Computed values

HSE06 run on RbN3 [No. 140], lattice parameters set to KN3 values finished: calculated E_g = 5.6 eV
HSE06 run on AgCNS [No. 160] finished: calculated E_g = 3.4 eV [experiment: AgCNS (C2/c): band gap = 3.4 eV (powder, nanostructure, diffuse reflectance)]
HSE06 run on PdZr [No. 129] finished: calculated E_g = 0.0 eV
vdW-DF-C09 run on TaKO3 [No. 221], under uniaxial strain of +1.2% in the [001] direction finished: calculated E_g = 2.0 eV [experiment: unstrained TaKO3 (Pm-3m): band gap = 3.4 eV]
vdW-DF-cx run on In4NSb3 [No. 25] finished: calculated E_g = 0.0 eV
HSE06@PBE run on K4CdP2 [R-3m], on the lattice of K4CdAs2 finished: calculated E_g = 1.4 eV
evGW0@r2SCAN run on InAgP2Se5S [No. 1] finished: calculated E_g = 1.9 eV
HSE06 run on rhombohedral BaTiO3 [R3m], +2% biaxial strain in the (10-10) plane finished: calculated E_g = 3.9 eV [experiment: unstrained BaTiO3 (P4mm): band gap = 3.1 eV (single crystal)]
HSE06 run on Sc2SnTe4 [Cmmm] finished: calculated E_g = 0.0 eV
vdW-DF-cx run on Ag2CuIn [P4/mmm] finished: calculated E_g = 0.0 eV
DD-r2SCANH run on Zn2SiGeSe6 [No. 146], under uniaxial strain of +0.75% in the [0001] direction finished: calculated E_g = 1.1 eV
HSE06 run on BeCaF4 [No. 88] finished: calculated E_g = 10.5 eV
LDA (VWN) run on TiHfSi [No. 139] finished: calculated E_g = 0.0 eV
RS-DDH run on WZ AlAs, under uniaxial strain of +1.2% in the [0001] direction finished: calculated E_g = 2.2 eV [experiment: unstrained AlAs (zincblende, F-43m): band gap = 2.15 eV (300 K, indirect, excitonic gap, photoluminescence)]
HSE12 run on Al4AuPt5Ca2 [No. 65], under uniaxial strain of +1.5% in the [001] direction finished: calculated E_g = 0.0 eV
GFN1-xTB (tight binding) run on BN [No. 42], applied [001]–[010] shear of +5.4% finished: calculated E_g = 3.8 eV [experiment: unstrained BN (hexagonal, P63/mmc): band gap = 6.4 eV (approximate)]
MVS run on Fe3Si [No. 139] finished: calculated E_g = 0.0 eV [experiment: Fe3Si (Fm-3m): band gap = 0 eV (metallic, no gap)]
r2SCAN+rVV10 run on MoWSn2S8 [No. 156] finished: calculated E_g = 0.0 eV
MS2 run on hexagonal CrSi2 finished: calculated E_g = 0.8 eV [experiment: band gap = 0.35 eV (C40, thermal gap, resistivity and Hall effect)]
rVV10 run on TaN2F4 [No. 2], under uniaxial strain of -1.5% in the [001] direction finished: calculated E_g = 0.0 eV
optPBE-vdW run on ZnAu2Sr [No. 166] finished: calculated E_g = 0.0 eV
HSE06 run on SnCd7 [No. 225] finished: calculated E_g = 0.0 eV
rMS-RPBEl run on Ni4ScMg [No. 216] finished: calculated E_g = 0.0 eV
HSE06 run on PtCsH2 [No. 63] finished: calculated E_g = 0.0 eV